formula & symmetry & system & theory & remark & highest zone-center phonon [cm⁻¹] & expt. \\
\hline
MgYCo$_{4}$ & F$\bar{4}$3m & - & DFT-r2SCAN & without LO-TO splitting & 275 & - \\
Hf$_{2}$VRu & P4/mmm & - & DFT-PBEsol & not the ground state; without LO-TO splitting & 235 & - \\
CoHgC4N4Se3S & P1 & - & DFT-r2SCAN & without LO-TO splitting & 2183 & - \\
AgAlSiS4 & I-4 & +0.5% biaxial strain in the (001) plane & DFT-r2SCAN & without LO-TO splitting & 525 & - \\
Cd$_{2}$LaZn$_{3}$ & P6/mmm & - & PET-OMat-S (machine-learned potential) & without LO-TO splitting & 183 & - \\
In$_{4}$SnSb & P4mm & - & DFT-r2SCAN & without LO-TO splitting & 123 & - \\
WSeTe & C2/m & biaxial ε$_{∥}$ = -3%, (100) plane & r2SCAN+D3(BJ) & without LO-TO splitting & 300 & - \\
BaSrScNbO$_{6}$ & Cm & (001) biaxial strain, ε$_{∥}$ = +1%, ε$_{⊥}$ = 0 & DFT-PBEsol & without LO-TO splitting & 779 & - \\
WSiGe & P3$_{2}$12 & - & PET-OMat-S (machine-learned potential) & without LO-TO splitting & 348 & - \\
Zn$_{2}$Si & Fm$\bar{3}$m & - & PET-OMAD-S (machine-learned potential) & without LO-TO splitting & 233 & - \\
InBN$_{2}$ & P$\bar{4}$m2 & - & DFT (LDA) & without LO-TO splitting & 897 & - \\
Na2CaHfTe4 & P2/m & ε_biax = -2.4% in the (001) plane, all other strains zero & DFT-HSE06 & without LO-TO splitting & 223 & - \\
Mg2Zn3S4Se & R3m & on the lattice of Mg2Cd3S4Se & DFT-r2SCAN & without LO-TO splitting & 339 & - \\
silicon carbide & P$\bar{6}$m2 & - & rev-vdW-DF2 & without LO-TO splitting & 999 & SiC (3-layer polytype, F-43m): highest zone-centre phonon 795 cm⁻¹ (Raman) \\
Y$_{2}$Cu$_{2}$Sn & Cmmm & - & DFT-r2SCAN & without LO-TO splitting & 198 & - \\
Sc2Si & P-3m1 & - & HSE06+D3(BJ) & without LO-TO splitting & 357 & - \\
L12 NiAu$_{3}$ & - & - & EAM (force field) & without LO-TO splitting & 156 & - \\
AuAgCl6 & R-3 & -1.5% biaxial strain in the (0001) plane & PBEsol+D3(BJ)-ATM & without LO-TO splitting & 316 & - \\
tungsten diboride & Pmmn & - & DFT-PBEsol & without LO-TO splitting & 791 & - \\
TiCu$_{2}$Ga & P4/mmm & - & SevenNet-l3i5 (machine-learned potential) & without LO-TO splitting & 240 & - \\
MgSnP$_{2}$O$_{8}$ & C2/m & biaxial ε$_{∥}$ = -1.5%, (100) plane & DFT-PBEsol & without LO-TO splitting & 1227 & - \\
antifluorite Li2Te & Fm-3m & -0.5% biaxial strain in the (001) plane & SevenNet-0 (machine-learned potential) & without LO-TO splitting & 243 & - \\
Y$_{4}$Se$_{3}$O$_{4}$ & Amm2 & - & DFT-PBEsol & without LO-TO splitting & 523 & - \\
Ca$_{3}$TaN$_{3}$ & Cmcm & - & DFT-r2SCAN & without LO-TO splitting & 803 & - \\